DFT results

delafossite CuInO₂, (10-10) face, 4.8 Å film by LDA (remark: doubtful: it includes the strain energy of another functional's geometry) -> surface energy γ 1.69 J m⁻²
half-Heusler TiCoSb (#216) by r2SCAN -> cell length a 5.853 angstrom [measured: a = 5.882 Å (half-Heusler, MgAgAs type, ceramic, 300 K, X-ray powder diffraction with Ge standard)]
In₂Ga₅As₇ (#1), neutral vacancy on the As sublattice (site 7 of 7), 28-atom cell, from the pure elements by r2SCAN (remark: doubtful: it includes the strain energy of another functional's geometry) -> defect formation energy 3.77 eV
TiO₂ (#62) by PBEsol -> cell length a 5.914 angstrom, b 3.723 angstrom, c-axis lattice parameter 9.038 angstrom, ρ 2.666 g/cm³, avg. NN distance r_NN 1.826 angstrom, min. internuclear distance 1.771 angstrom [measured: TiO2 (rutile, P42/mnm): density = 4.24 g/cm³]
TaS2, sheet, under +4% of biaxial strain in its plane by HSE06 -> workfunction 6.14 eV
RbAuS (#63) by PBEsol+D3(BJ) -> formation energy from the elements -0.79 eV atom⁻¹
Pu2C3-type La₂C₃, neutral vacancy on the La sublattice, 40-atom cell, La-rich by PBEsol (remark: doubtful: it includes the strain energy of another functional's geometry) -> defect formation energy 2.69 eV
ScSbSe2Te (R3m) by PBE+D3(BJ) -> formation energy from the elements -0.82 eV atom⁻¹
Mg₂HgZn₂Te₅ (#160) by PET-OMat-S (machine-learned potential) (remark: without LO-TO splitting) -> highest phonon wavenumber at q = 0 (without LO–TO splitting) 269 1/cm
orthorhombic LaScO3 (Pnma), (001) surface, 11.3 Å film by PBE (remark: doubtful: it includes the strain energy of another functional's geometry) -> surface energy γ 1.05 J m⁻²
MnZnOTe (#156), (11-20) face, 3.9 Å film by PBE -> total magnetic moment per atom 1.25 Bohr magnetons per atom
InAs by PBEsol -> incompressibility 56 GPa [measured: bulk modulus = 58.1 GPa (zincblende)]
Co₂Ta₃Nb₃S₁₂ (#150) by PET-OMat-S (machine-learned potential) -> incompressibility 80 GPa
PtNi₂ (#10), (001) face, 12.5 Å film by PBEsol -> workfunction 5.41 eV
InGa2AlP4 (Cm), (010) surface, 7.8 Å film by PBEsol -> CBM depth below vacuum 3.88 eV
CoFe, (110)-oriented film, about 8 Å thick by PBEsol -> calculated energy gap 0.00 eV
ordered Sr₀.₅Ca₀.₅O (#166), N-for-O substitution, 1 in 14 by LDA -> substitution energy E_sub 5.92 eV
monoclinic NaOH by PBEsol -> formation energy from the elements -1.35 eV atom⁻¹ [measured: NaOH (Cmcm): formation enthalpy = -425.8 kJ/mol, or -1.471 eV/atom (298 K)]
ordered In₀.₅Ga₀.₅Te (#166), neutral Te antisite on the In site, 28-atom cell, from the pure elements by PBEsol -> defect formation energy 0.74 eV
diaspore (HAlO₂), (010) face, 5.7 Å film by PBE (remark: doubtful: it includes the strain energy of another functional's geometry) -> surface energy γ 1.32 J m⁻² [measured: HAlO2 (boehmite, Cmcm): mean surface energy = 0.5 J/m²]
BaSrF4 (R-3m) by PBEsol -> formation energy from the elements -4.12 eV atom⁻¹
WMoS4 (Pmma) by optB88-vdW -> atomic volume 18.5 Å^3/atom
rocksalt TiC (#225), (001) face, 4.3 Å film by PBE -> surface energy γ 1.83 J m⁻² [measured: TiC (Fm-3m): mean surface energy = 1.19 J/m² (face)]
Ta2NbC3 (P-3m1), (10-10) surface, 8.2 Å film by revPBE -> workfunction 3.82 eV
diamond (C), P on a lattice site, 1 in 32 by r2SCAN (remark: doubtful) -> substitution energy E_sub 6.24 eV
PbSiGe₂ (#156) by r2SCAN -> N(E_F) 0.093 states/eV per atom
ordered Hg₀.₅Zn₀.₅Te (#156), (11-20) face, 4.5 Å film by PBE -> avg. NN distance r_NN 2.646 angstrom, distance between the top and bottom atomic planes of the slab 2.936 angstrom, min. internuclear distance 2.599 angstrom
KCo2SbAs (I4mm), (100) surface, 5.7 Å film by PBEsol -> calculated energy gap 0.00 eV
CrF₃ (#167), neutral vacancy on the F sublattice, 32-atom cell by PBEsol -> net spin magnetic moment per cell 25 μB, largest local magnetic moment (spin contribution) 3.163 μB
ordered K₀.₅Na₀.₅F (#166), (11-20) face, 3.5 Å film by HSE06@PBE -> calculated energy gap 6.95 eV
NbSi₂ (#151), vanadium-for-Nb substitution, 1 in 9 by PBEsol -> substitution energy E_sub 0.45 eV
Ga₂AlP₂Sb, (11-20)-oriented film, about 8 Å thick (on the ordered crystal's own axes), with As for the outermost Sb by PBE -> CBM depth below vacuum 4.02 eV